Simulation summary

Measurements on NaMnO2 (β, Pmmn) find a density of 4.2 g/cm³. At the PBEsol level, sodium manganese dioxide (P2/c, #13) shows an a-axis length of 2.833 Å, a lattice constant b of 6.292 Å, a cell length c of 5.539 Å, a volumetric mass density of 4.293 g/cm^3, a mean NN distance of 2.013 Å and a conventional unit cell angle β of 120.5 deg.
In experiments on unstrained CuPN2 (I-42d), a = 4.503, c = 7.616 Å (powder X-ray diffraction). According to HSE06, CuPN2 (I-42d) (+1.2% biaxial strain in the (001) plane) has an a-axis length of 4.536 Å, a cell length c of 7.528 Å, a volumetric mass density of 5.253 g/cm^3, a mean NN distance of 1.764 Å, a d_min(Cu–first shell) of 2.139 Å and a longest Cu–neighbour distance in the first coordination sphere of 2.139 Å.
According to PBEsol, LaNiGe (P6₃/mmc, #194) has an a-axis length of 4.108 Å, a cell length c of 8.417 Å, a volumetric mass density of 7.295 g/cm^3 and a mean NN distance of 2.638 Å.
According to PBEsol, MnPd₁₁ (Immm, #71) (ISPIN = 1) has an a-axis length of 3.834 Å, a lattice constant b of 7.685 Å, a cell length c of 11.58 Å, a volumetric mass density of 11.93 g/cm^3 and a mean NN distance of 2.674 Å.
According to r²SCAN+D3(BJ), Nb₃Te₂ (I4/mmm, #139) (uniaxial [110] strain of -0.75%) has an a-axis length of 3.480 Å, a cell length c of 18.26 Å, a volumetric mass density of 8.020 g/cm^3, a mean NN distance of 2.865 Å, a d_min(Nb–first shell) of 2.862 Å and a longest Nb–neighbour distance in the first coordination sphere of 3.020 Å.
At the HSE06 level, MgCdZnSe₃ (P6₃mc, #186) (under 6 GPa pressure) shows an a-axis length of 4.056 Å, a cell length c of 20.05 Å, a volumetric mass density of 5.106 g/cm^3 and a mean NN distance of 2.462 Å.
As measured, AgBC4N4 (P-43m) at ambient pressure has a = 5.732 Å (single crystal, single-crystal X-ray diffraction). As measured, AgBC4N4 (cubic, P-43m) at ambient pressure has a density of 1.964 g/cm³ (X-ray density). According to HSE06, silver tetracyanoborate (P-43m, #215) (under 6 GPa pressure) has an a-axis length of 5.551 Å, a volumetric mass density of 2.162 g/cm^3, a mean NN distance of 1.281 Å, a d_min(B–first shell) of 1.546 Å, a longest B–neighbour distance in the first coordination sphere of 1.546 Å and a ΔV/V_0 of -11.54 %.
When GeSe (orthorhombic, Pnma) at ambient pressure is measured, the density is 5.6 g/cm³ (298 K). According to r²SCAN, GeSe (P63/mmc) (at 2 GPa) has an a-axis length of 3.839 Å, a cell length c of 6.898 Å, a volumetric mass density of 5.720 g/cm^3, a mean NN distance of 2.808 Å, a d_min(Ge–first shell) of 2.808 Å and a longest Ge–neighbour distance in the first coordination sphere of 2.808 Å.
At the r²SCAN level, ScMn₂Al₅ (I4/mmm, #139) (-0.8% isotropic strain within the (001) plane) shows an a-axis length of 3.944 Å, a cell length c of 15.69 Å, a volumetric mass density of 3.943 g/cm^3, a mean NN distance of 2.629 Å, a d_min(Al–first shell) of 2.576 Å and a longest Al–neighbour distance in the first coordination sphere of 2.921 Å.
According to PBEsol, Os₂Fe₄GaSn (Amm2, #38) (-1.2% isotropic strain within the (010) plane) has an a-axis length of 4.225 Å, a lattice constant b of 5.413 Å, a cell length c of 9.220 Å, a volumetric mass density of 12.48 g/cm^3, a mean NN distance of 2.527 Å and a d_min(Os–first shell) of 2.554 Å.
According to r²SCAN, Mo₆SnPb (Pm-3, #200) has an a-axis length of 5.129 Å, a volumetric mass density of 11.10 g/cm^3 and a mean NN distance of 2.609 Å.
According to r²SCAN, Ta₃Co₅ (Cmmm, #65) (uniaxial [010] strain of -1.2%) has an a-axis length of 6.891 Å, a lattice constant b of 7.702 Å, a cell length c of 3.878 Å, a volumetric mass density of 13.51 g/cm^3, a mean NN distance of 2.514 Å and a d_min(Co–first shell) of 2.479 Å.
At the r²SCAN level, ordered Cd₀.₆Zn₀.₄Se₀.₄Te₀.₆ (Imm2, #44) shows an a-axis length of 4.371 Å, a lattice constant b of 4.391 Å, a cell length c of 31.09 Å, a volumetric mass density of 5.615 g/cm^3 and a mean NN distance of 2.662 Å.
At the PBEsol level, Y₃GeN (Pm-3m, #221) shows an a-axis length of 4.659 Å, a volumetric mass density of 5.802 g/cm^3 and a mean NN distance of 2.522 Å.
Measurements on CH4N2O (P-421m) at ambient pressure find a = 5.578, c = 4.686 Å (293 K, diffraction). At the r²SCAN+D3(BJ) level, CH₄N₂O (P-42₁m, #113) (under 3 GPa pressure) shows an a-axis length of 5.216 Å, a cell length c of 4.598 Å, a volumetric mass density of 1.595 g/cm^3 and a mean NN distance of 1.075 Å.
According to r²SCAN, Ba₂TaO₄ (I4/mmm, #139) has an a-axis length of 4.096 Å, a cell length c of 13.38 Å, a volumetric mass density of 7.686 g/cm^3, a mean NN distance of 2.219 Å, a d_min(Ta–first shell) of 2.020 Å and a longest Ta–neighbour distance in the first coordination sphere of 2.048 Å.
According to r²SCAN, Ga₂AlN₂P (P3m1, #156) has an a-axis length of 3.363 Å, a cell length c of 8.458 Å, a volumetric mass density of 4.520 g/cm^3, a mean NN distance of 2.018 Å, a d_min(Ga–first shell) of 1.959 Å and a longest Ga–neighbour distance in the first coordination sphere of 2.025 Å.
At the r²SCAN level, Ag4CuIn3 (P3m1) (+0.8% biaxial strain in the (11-20) plane) shows an a-axis length of 3.119 Å, a cell length c of 18.32 Å, a volumetric mass density of 9.104 g/cm^3, a mean NN distance of 2.850 Å, a d_min(Cu–first shell) of 2.673 Å and a longest Cu–neighbour distance in the first coordination sphere of 2.743 Å.
At the HSE06 level, Li₂Ti₇Nb₆O₃₀ (P3, #143) (uniaxial [1-100] strain of -4.5%) shows an a-axis length of 4.972 Å, a cell length c of 23.47 Å, a volumetric mass density of 4.448 g/cm^3, a mean NN distance of 1.847 Å, a d_min(Li–first shell) of 1.876 Å and a longest Li–neighbour distance in the first coordination sphere of 2.026 Å.
According to PBEsol, GaBN₂ (P3m1, #156) has an a-axis length of 2.873 Å, a cell length c of 4.784 Å, a volumetric mass density of 5.269 g/cm^3 and a mean NN distance of 1.651 Å.
According to HSE06, ordered IrAsTe₀.₇₅Se₀.₂₅ (R3, #146) has an a-axis length of 8.620 Å, a cell length c of 10.66 Å, a volumetric mass density of 11.11 g/cm^3 and a mean NN distance of 2.507 Å.
According to r²SCAN+D3(BJ), TiTe3 (P21/m) (-1.5% uniaxial strain along [100]) has an a-axis length of 5.801 Å, a lattice constant b of 3.754 Å, a cell length c of 9.980 Å, a volumetric mass density of 6.672 g/cm^3, a mean NN distance of 2.801 Å and a d_min(Te–first shell) of 2.783 Å.
According to HSE06, In₄Ga₂P₅As (P3m1, #156) (uniaxial [1-100] strain of +4.5%) has an a-axis length of 4.218 Å, a cell length c of 19.97 Å, a volumetric mass density of 4.606 g/cm^3, a mean NN distance of 2.487 Å, a d_min(Ga–first shell) of 2.364 Å and a longest Ga–neighbour distance in the first coordination sphere of 2.552 Å.
As measured, NdRh6Ge4 (P-6m2) at ambient pressure has a = 7.144 Å (single crystal, single-crystal X-ray diffraction). At the r²SCAN level, NdRh6Ge4 (P-6m2) (at 8 GPa) shows an a-axis length of 7.075 Å, a cell length c of 3.814 Å, a volumetric mass density of 10.57 g/cm^3, a mean NN distance of 2.504 Å, a d_min(Ge–first shell) of 2.445 Å and a longest Ge–neighbour distance in the first coordination sphere of 2.518 Å.
At the PBEsol level, FePt₃Ni₈ (P2/m, #10) (+3% isotropic strain within the (100) plane) shows an a-axis length of 5.036 Å, a lattice constant b of 3.714 Å, a cell length c of 8.023 Å, a volumetric mass density of 12.71 g/cm^3, a mean NN distance of 2.515 Å and a d_min(Pt–first shell) of 2.514 Å.
At the r²SCAN+rVV10 level, MnPSe₄ (C2/m, #12) shows an a-axis length of 12.14 Å, a lattice constant b of 3.489 Å, a cell length c of 6.123 Å, a volumetric mass density of 5.215 g/cm^3, a mean NN distance of 2.452 Å and a conventional unit cell angle β of 99.44 deg.
At the PBEsol level, Fe₃CoPt₂Ni₂ (Pmmm, #47) (uniaxial [100] strain of -0.75%) shows an a-axis length of 3.626 Å, a lattice constant b of 3.681 Å, a cell length c of 7.191 Å, a volumetric mass density of 12.70 g/cm^3, a mean NN distance of 2.546 Å and a d_min(Fe–first shell) of 2.532 Å.
According to r²SCAN, VMn3Se6 (R-3) (+0.8% biaxial strain in the (0001) plane) has an a-axis length of 6.494 Å, a cell length c of 17.34 Å, a volumetric mass density of 5.423 g/cm^3, a mean NN distance of 2.558 Å, a d_min(Se–first shell) of 2.552 Å and a longest Se–neighbour distance in the first coordination sphere of 2.637 Å.
At the r²SCAN+D3(BJ) level, ordered Hf₀.₄Zr₀.₆Se₀.₈Te₁.₂ (Cm, #8) (uniaxial [100] strain of -1.5%) shows an a-axis length of 23.82 Å, a lattice constant b of 3.887 Å, a cell length c of 9.522 Å, a volumetric mass density of 6.617 g/cm^3, a mean NN distance of 2.748 Å and a d_min(Hf–first shell) of 2.662 Å.
When C7H12Cl6N6O6 (C2) is measured, a = 17.865, b = 8.465, c = 6.117 Å (single crystal, 295 K, single-crystal X-ray diffraction, on the paper's own axes). At the r²SCAN+D3(BJ) level, C₇H₁₂Cl₆N₆O₆ (C2, #5) (under 3 GPa pressure) shows an a-axis length of 16.07 Å, a lattice constant b of 8.365 Å, a cell length c of 5.735 Å, a volumetric mass density of 2.118 g/cm^3, a mean NN distance of 1.234 Å and a d_min(C–first shell) of 1.236 Å.
According to PBEsol, NpNi₂ (R-3m, #166) (uniaxial [0001] strain of +1%) has an a-axis length of 4.853 Å, a cell length c of 12.25 Å, a volumetric mass density of 14.14 g/cm^3, a mean NN distance of 2.571 Å, a d_min(Ni–first shell) of 2.427 Å and a longest Ni–neighbour distance in the first coordination sphere of 2.476 Å.
Experimentally, BaRuO3 (P63/mmc) has a = 5.71, c = 14 Å (6H, ceramic). According to r²SCAN, 6H-BaRuO3 (P63/mmc) has an a-axis length of 5.720 Å, a cell length c of 14.01 Å, a volumetric mass density of 7.189 g/cm^3 and a mean NN distance of 2.165 Å.